DFT results

WC run on MnP-type PdSi (#62) finished: volume = 14.8 A^3/atom; vs lab value: volume = 14.65 Å³/atom (diffraction)
PET-OMat-S (machine-learned potential) run on YAuGe (P63mc) finished: volume = 21.2 A^3/atom; vs lab value: volume = 20.52 Å³/atom (diffraction)
PET-MAD-S 1.6 (machine-learned potential) run on w-BN finished: volume = 5.9 A^3/atom; vs lab value: BN (F-43m): volume = 5.91 Å³/atom (diffraction)
GGA-PBE run on In2GaAlAsP3 (Pmm2) finished: volume = 24.2 A^3/atom
PET-OMat-S (machine-learned potential) run on Ti4Fe8SnC3 (Pm-3m) finished: volume = 10.9 A^3/atom
r²SCAN run on SnGe3Si8 (C2) finished: volume = 21.8 A^3/atom
PET-OMat-S+D3(BJ) (machine-learned potential) run on InSbSeTe2 (#160) finished: volume = 29.1 A^3/atom
PBE+D3(BJ) run on BiAsSeTe2 (#160) finished: volume = 28.2 A^3/atom
PET-OMAD-S+D3(BJ) (machine-learned potential) run on ordered W0.5Mo0.5Se1.5Te0.5 (#31) finished: volume = 19.8 A^3/atom
GGA-PBE run on ordered Ga0.375Al0.625As (#8) finished: volume = 23.6 A^3/atom
PET-OMat-S (machine-learned potential) run on Sc6Al3InN10 (Amm2) finished: volume = 10.9 A^3/atom
PET-OMAD-S (machine-learned potential) run on CuS2 (#58) finished: volume = 15.8 A^3/atom; vs lab value: CuS2 (P21): volume = 15.46 Å³/atom (293 K, diffraction)